compound, space group, system, method, remark, result, measured
HfZrSi2O8, I-4m2, -1.2% uniaxial strain along [100], DFT-PBE, -, static k value 12.9, -
ScInN2, "C2/m, No. 12", -, DFT-PBEsol, -, volume per atom 11.9 Å^3/atom, -
wurtzite indium antimonide, -, "+2.4% strain along the [1-100] axis, no transverse cell relaxation", PET-OMat-S (machine-learned potential), -, lowest optical phonon frequency at Γ (imaginary shown as negative) 31.14 cm^-1, -
Ta5As6, "P63/mcm, No. 193", -, DFT (LDA), -, calculated energy band gap 0.00 eV, -
InBiSe2, "R-3m, No. 166", -, DFT (r2SCAN), -, E_f -0.43 eV atom⁻¹, -
Nb3Ru2Al7, "Fmmm, No. 69", ε_biax = -0.5% in the (100) plane, DFT (r2SCAN), -, average DOS within approximately ±0.4 eV of the Fermi level 0.648 states/eV per atom; energy relative to the unstrained structure 0.932 meV atom⁻¹; average in-plane stress (tensile positive) -1.627 GPa, -
TaNbCN, Pmm2, -1.2% biaxial strain in the (010) plane, DFT-PBEsol, -, volume per atom 10.8 Å^3/atom, -
Al3AsSb2, "Imm2, No. 44", -, DFT-PBE, without LO-TO splitting, maximum zone-center phonon frequency (no LO-TO splitting) 332 cm^-1, -
indium phosphide, "Pa-3, No. 205", -, DFT-PBEsol, without LO-TO splitting, maximum zone-center phonon frequency (no LO-TO splitting) 328 cm^-1, "InP (zinc blende (B3), F-43m): highest zone-centre phonon 306.9 cm⁻¹ (confocal micro-Raman)"
PtNiCu2, C2/m, at 4.5 GPa, DFT-PBE, -, maximum first-shell bond length around nickel 2.657 angstrom; (V − V0)/V0 -2.292 %, -
LaYO3, P3m1, at 5 GPa, DFT-PBEsol, -, lowest optical phonon frequency at Γ (imaginary shown as negative) 127.2 cm^-1; mean clamped-ion dielectric constant 4.764, -
SnPtSe4, "P-3m1, No. 164", -, vdW-DF-cx, -, volume per atom 23.4 Å^3/atom, -
CuZn2ScSe4, "I-42m, No. 121", ε_biax = -1% in the (001) plane, DFT-PBE, doubtful, strain perpendicular to the (001) plane 1.356 %, -
HgCd4S5, R3m, -, Stillinger-Weber (force field), -, volume per atom 24.9 Å^3/atom, -
Z phase (NbCrN), -, ε_biax = -0.5% in the (001) plane, DFT-PBE, -, a-axis length 3.009 angstrom; length of lattice vector c 7.389 angstrom; theoretical density 7.888 g cm⁻³; average distance from each atom to its closest neighbor 2.071 angstrom; minimum distance from N to its nearest neighbors 2.033 angstrom; maximum first-shell bond length around nitrogen 2.329 angstrom, "unstrained NbCrN (Z-phase, P4/nmm): a = 3.037, c = 7.391 Å"
Ti5CN4, "R-3m, No. 166", ε_biax = -1% in the (11-20) plane, PET-OMat-S (machine-learned potential), -, volume per atom 9.6 Å^3/atom, -
HfMoSe4, "P-6m2, No. 187", under an applied pressure of 6 GPa, DFT (LDA), -, DOS at EF 0.248 states/eV per atom, -
K2TlScBr6, "Fm-3m, No. 225", using the K2TlGaBr6 cell parameters, SCAN, -, calculated minimum direct band gap 2.893 eV, -
Pb6HgZnSe8, "P2/m, No. 10", -, DFT-PBE, -, theoretical density 7.532 g cm⁻³; average distance from each atom to its closest neighbor 2.772 angstrom; a-axis length 7.611 angstrom; lattice constant b 4.430 angstrom; length of lattice vector c 14.43 angstrom; β (conventional cell) 104.0 °, -
MoSTe, "R3m, No. 160", ε_biax = +2.4% in the (0001) plane, PBE+D3(BJ), -, lowest optical phonon frequency at Γ (imaginary shown as negative) 160.4 cm^-1, -
Hf3TiO8, Amm2, -, DFT-PBE, -, theoretical density 8.889 g cm⁻³; a-axis length 3.564 angstrom; lattice constant b 7.110 angstrom; length of lattice vector c 10.49 angstrom, -
ilmenite-type magnesium metagermanate, "R-3, No. 148", uniaxial strain ε = +1.5% along [11-20], DFT-PBE, doubtful, mh* (harmonic average over directions) 2.043 mₑ, -
VNbO4, Cmmm, -, DFT (r2SCAN), -, magnetic moment per atom 0.32 μB/atom, -
SbFeSe3, "R3c, No. 161", -, LDA+U, -, magnetic moment per atom 0.00 μB/atom, -
L10 MnPd, -, "[100], [001] shear strain component = +1.5%", DFT-PBE, -, average distance from each atom to its closest neighbor 2.705 angstrom; minimum distance from Mn to its nearest neighbors 2.705 angstrom; maximum first-shell bond length around manganese 2.848 angstrom, -
MgZnF4, "I41/amd, No. 141", -, DFT-PBE, -, theoretical density 4.298 g cm⁻³; average distance from each atom to its closest neighbor 2.175 angstrom; a-axis length 5.041 angstrom; length of lattice vector c 10.08 angstrom; average nearest-neighbor distance at the 8-coordinate Mg site 2.171 angstrom, -
Ge3C, "P3m1, No. 156", -, GFN1-xTB (tight binding), -, volume per atom 18.4 Å^3/atom, -
TaCoNi2Al2, "Amm2, No. 38", -, AM05, -, calculated energy band gap 0.00 eV, -
xenotime yttrium phosphate, -, -, DFT-PBE, -, theoretical density 4.156 g cm⁻³; average distance from each atom to its closest neighbor 1.685 angstrom; a-axis length 6.965 angstrom; length of lattice vector c 6.057 angstrom; average nearest-neighbor distance at the 4-coordinate P site 1.555 angstrom, "density 4.307 g/cm³ (xenotime (zircon type), 299 K, X-ray diffraction), a = 6.878, c = 6.036 Å (xenotime)"
CaPb2TeO6, Fm-3m, -, DFT (r2SCAN), -, calculated energy band gap 3.06 eV, -
bismuth scandate, "R3c, No. 161", ε_biax = -1% in the (0001) plane, DFT-PBEsol, doubtful, minimum distance from Bi to its nearest neighbors 2.328 angstrom, -
Y2GaN3, "P-3m1, No. 164", under an applied pressure of 10 GPa, DFT-PBEsol, -, C33 378.5 GPa; C44 100.3 GPa, -